Simulation summary

With HSE06 hybrid DFT, we obtain for Cr3Hf2Ta3C8 [P2/m] (+4.5% uniaxial deformation along [001]) a magnetic moment of 0.46 μB/atom. Calculations on HfFeAl5 [P4/mmm] (at 2.5 GPa) with SCAN yield a theoretical band gap of 0.00 eV. Calculations on Li3CuBr6 [R3] with BEEF-vdW yield a magnetic moment of 0.20 μB/atom. With r2SCAN meta-GGA, we obtain for TiGeO4 [I-4] (ε_biax = +0.75% in the (001) plane) an electron effective mass of 2.08 m_e. Calculations on TaRu4Al3 [P4/mmm] with DFT (PBEsol) yield an elastic constant C33 of 403.9 GPa, an elastic constant C44 of 117.2 GPa, a Poisson's ratio (Hill average) of 0.281, a longitudinal speed of sound in a polycrystal of 6.318 km/s, a transverse speed of sound in a polycrystal of 3.486 km/s and an elastic Debye temperature of 482.6 K. Calculations on Li2CaAg2P2 [R-3m] with TPSS yield a density of states within about 0.2 eV of the Fermi level of 0.110 states/eV per atom. With MACE-MPA-0 (machine-learned potential), we obtain for Pd7Ni3 [C2/m] a formation energy of 0.03 eV/atom. With PET-OMat-S (machine-learned potential), we obtain for Lu4ZrAg5 [P4/mmm] a formation energy of -0.27 eV/atom. Calculations on Na2PdF3Cl [Amm2] with HSE06 hybrid DFT yield a theoretical smallest direct gap of 2.446 eV. With DFT-LDA, we obtain for ordered Ba0.5Sr0.5PbS2 [P2/m] a formation energy of -1.42 eV/atom. With DFT (PBEsol), we obtain for IrRu4Ni3 [P2/m] a theoretical band gap of 0.00 eV. Calculations on a sheet of Sb2S3 (+1.6% uniaxial strain along a shortest lattice vector) with DFT (PBEsol) yield an ionization potential of 5.41 eV. As measured, unstrained C7H9NO2S (P1) has a volume of 10.14 Å³/atom (295 K, diffraction). Calculations on C7H9NO2S [P1] (ε_biax = +1.5% in the (100) plane) with SevenNet-0+D3(BJ) (machine-learned potential) yield a volume of 9.3 Å³/atom. With DFT (PBEsol), we obtain for Ba4MgAgSn4 [Cm] ([100]–[010] shear strain: +4.5%) a density of states within about 0.2 eV of the Fermi level of 0.469 states/eV per atom, an energy relative to the unstrained cell of 4.357 meV/atom and a shear stress of 0.934 GPa. Calculations on Sr2HfS4 [Pbam] with mBEEF yield a hole mass (harmonic mean over directions) of 0.699 m_e. Calculations on FeNi7B4 [Cmm2] with PET-OMat-S (machine-learned potential) yield a shear modulus (Hill average) of 95.21 GPa, a Young's modulus (Hill average) of 253.3 GPa, a Poisson's ratio (Hill average) of 0.330, a longitudinal speed of sound in a polycrystal of 6.832 km/s, a transverse speed of sound in a polycrystal of 3.439 km/s and an elastic Debye temperature of 556.8 K. With DFT (PBEsol), we obtain for NiZnC6N6 [Fm-3m] a formation energy of 0.46 eV/atom. Experiment gives ZnTe (F-43m) a band gap of 2.26 eV (298 K). With HSE06+D3(BJ), we obtain for zinc telluride (ZnTe) [Pnma] a theoretical band gap of 1.73 eV. Calculations on Ag6Si [P4/mmm] with HSE06 hybrid DFT yield a theoretical band gap of 0.00 eV. With DFT-LDA, we obtain for ZnPbTi4N2 [P-6m2] (+0.8% biaxial strain in the (0001) plane) a volume of 13.6 Å³/atom. With DFT (PBEsol), we obtain for TaIr2 [Fd-3m] a density of states within about 0.2 eV of the Fermi level of 1.188 states/eV per atom, a shear modulus (Hill average) of 141.5 GPa, a Young's modulus (Hill average) of 370.6 GPa, an elastic constant C11 of 465.7 GPa, an elastic constant C12 of 254.1 GPa and an elastic constant C44 of 171.9 GPa. With BEEF-vdW, we obtain for CsMnOSe [P4/nmm] (remark: not the ground state) a volume of 26.7 Å³/atom. With DFT-LDA, we obtain for CrWN2 [R3m] (spin spiral with a rotation angle of 120°) (remark: doubtful: it includes the strain energy of another functional's geometry) an energy relative to the parallel start of -66.56 meV per Cr atom. Calculations on wurtzite cadmium monoxide [P6_3mc] (relaxed from Cmc2_1) with DFT-LDA yield an energy relative to the wurtzite structure of 0.000 meV/atom.